Calculated properties

formula	symmetry	system	method	remark	result	measured
ZnGeTeO<sub>6</sub>	P312, no. 149	-	SevenNet-l3i5+D3(BJ) (machine-learned potential)	-	bulk modulus 136 GPa	-
ScAl<sub>4</sub>N<sub>5</sub>	I-4m2, no. 119	-	r2SCAN+rVV10	-	effective mass of electrons 0.50 m0	-
AuSn	Fm-3m	-	DFT-PBEsol	-	average volume per atom 23 Å³ per atom	AuSn (P63/mmc): volume = 22.35 Å³/atom (diffraction)
KNaLi<sub>2</sub>S<sub>2</sub>	P4mm, no. 99	-	hybrid DFT (HSE06)	-	calculated minimum direct band gap 3.736 eV	-
BiSb<sub>3</sub>O<sub>8</sub>	C2, no. 5	(001) in-plane biaxial strain of +3%	DFT (r2SCAN)	-	unit-cell parameter a 12.43 Å; b-axis length 5.034 Å; cell length c 5.353 Å; ρ<sub>calc</sub> 7.227 g/cm3; mean distance to the closest neighbouring atom 2.014 Å; shortest O–X distance (X in the first shell) 1.976 Å	-
Li<sub>2</sub>SiS<sub>3</sub>	Cmc2<sub>1</sub>, no. 36	at a pressure of 8 GPa	evGW0@PBEsol	-	calculated energy gap 4.8 eV	-
TaV<sub>4</sub>	I4/m, no. 87	-	WC	-	density of states within about 0.4 eV of the Fermi energy 1.581 states/eV per atom	-
TiNbAu	P4/nmm, no. 129	-	r2SCAN+rVV10	-	average volume per atom 17 Å³ per atom	-
NaLiTa<sub>2</sub>S<sub>4</sub>	P-3m1, no. 164	biaxially strained by -1.5% in the (0001) plane, cell otherwise fixed	LDA+SOC	without LO-TO splitting	ω<sub>max</sub>(Γ) 454 cm⁻¹	-
GaAl<sub>2</sub>BN<sub>4</sub>	I-42m, no. 121	-	mBJ	-	directionally averaged hole effective mass (harmonic mean) 0.682 m0	-
Au<sub>2</sub>Ga<sub>2</sub>TeSe<sub>3</sub>	C2, no. 5	-	vdW-DF3-opt2	-	average volume per atom 26 Å³ per atom	-
In<sub>2</sub>Al<sub>5</sub>As<sub>4</sub>Bi<sub>3</sub>	R3m, no. 160	-	r2SCAN+SOC	doubtful: it includes the strain energy of another functional's geometry	formation energy -0.2 eV per atom	-
stannite-type copper cadmium tin selenide	-	(100) in-plane biaxial strain of -2.4%	hybrid DFT (HSE06)	-	calculated minimum direct band gap 0.680 eV; ΔE vs. the undeformed cell 5.894 meV atom⁻¹; mean in-plane stress σ<sub>∥</sub> (positive = tensile) -1.576 GPa	unstrained Cu2CdSnSe4 (stannite, I-42m): band gap = 0.94 eV (direct)
Ag<sub>2</sub>B<sub>2</sub>SeTe<sub>3</sub>	C2, no. 5	biaxially strained by +3% in the (001) plane, cell otherwise fixed	DFT (LDA)	-	ΔE vs. the undeformed cell 16.47 meV atom⁻¹; mean in-plane stress σ<sub>∥</sub> (positive = tensile) 4.014 GPa	-
Y<sub>2</sub>CuAgSe<sub>4</sub>	Cm, no. 8	-	DFT (r2SCAN)	-	formation energy -1.4 eV per atom	-
GaAl<sub>4</sub>AsSb<sub>4</sub>	R3m, no. 160	(0001) in-plane biaxial strain of -3%	DFT (r2SCAN)	-	softest optical mode frequency at q = 0 (negative if unstable) 38.31 cm⁻¹	-
HfAg<sub>2</sub>Au	I4/mmm, no. 139	-	HSEsol	-	calculated energy gap 0.0 eV	-
WC-type MoN	P-6m2	+1.2% shear strain between [11-20] and [0001]	PET-OMat-S (machine-learned potential)	-	ΔE vs. the undeformed cell 0.537 meV atom⁻¹; shear component of the stress tensor 1.268 GPa	-
MgCd<sub>2</sub>Se<sub>3</sub>	Cc, no. 9	-	DFT (r2SCAN)	-	low-frequency dielectric constant 9	-
Fe3Al	Fm-3m	-1% biaxial strain in the (001) plane	HSE12s	doubtful: the cells may be in different spin or electronic states, so their differences needn't come from the stated change	density of states within about 0.2 eV of the Fermi energy 0.192 states/eV per atom; DOS spin polarization near E<sub>F</sub> 11.83 %; highest spin magnetic moment among all atomic sites 3.383 μ_B; ΔE vs. the undeformed cell 0.650 meV atom⁻¹; mean in-plane stress σ<sub>∥</sub> (positive = tensile) -0.921 GPa	unstrained Fe3Al (ordered bcc, Fm-3m): ordered moment = 2.14 μB (for Fe, Fe site with eight Fe neighbours)
NaFeSe<sub>3</sub>	R-3, no. 148	-	LDA+U	-	highest spin magnetic moment among all atomic sites 3.179 μ_B	-
calcium hafnate	R3c, no. 161	-	DFT-PBEsol	-	average volume per atom 13 Å³ per atom	-
Li<sub>2</sub>SrGeSe<sub>2</sub>S<sub>2</sub>	Fmm2, no. 42	-	PET-OMAD-S (machine-learned potential)	-	bulk modulus 37 GPa	-
InGa<sub>2</sub>P<sub>2</sub>Sb	Cm, no. 8	-	DFT (LDA)	-	density of states within about 0.4 eV of the Fermi energy 0.071 states/eV per atom	-
zinc blende ZnS	-	biaxially strained by +2% in the (110) plane, cell otherwise fixed	hybrid DFT (HSE06)	-	calculated energy gap 3.1 eV	unstrained ZnS (zincblende, F-43m): band gap = 3.7 eV (300 K)
Pt<sub>2</sub>Ni<sub>4</sub>Al<sub>3</sub>Ge<sub>3</sub>	I4/mmm, no. 139	-	MS-B86bl	-	formation energy -0.5 eV per atom	-
Mo6GaSb	Pm-3	-	mBEEF	-	calculated energy gap 0.0 eV	-
YSc<sub>3</sub>O<sub>8</sub>	Cm, no. 8	(010) in-plane biaxial strain of -1.6%	DFT (r2SCAN)	-	ΔE vs. the undeformed cell 4.626 meV atom⁻¹; mean in-plane stress σ<sub>∥</sub> (positive = tensile) -4.090 GPa	-
InGa<sub>5</sub>As<sub>3</sub>Sb<sub>3</sub>	P3m1, no. 156	biaxially strained by +2.4% in the (0001) plane, cell otherwise fixed	PET-MAD-S 1.6 (machine-learned potential)	-	ΔE vs. the undeformed cell 12.32 meV atom⁻¹; mean in-plane stress σ<sub>∥</sub> (positive = tensile) 2.910 GPa	-
ZrTiS4	P2/m	-	rVV10	-	softest optical mode frequency at q = 0 (negative if unstable) -77.29 cm⁻¹	-
Zn<sub>4</sub>SSe<sub>2</sub>Te	C2/m, no. 12	-	DFT (r2SCAN)	-	average volume per atom 20 Å³ per atom	-
Mg2Cd2Hg2TeS5	C2	-3% uniaxial strain along [010]	DFT (r2SCAN)	-	softest optical mode frequency at q = 0 (negative if unstable) 17.92 cm⁻¹	-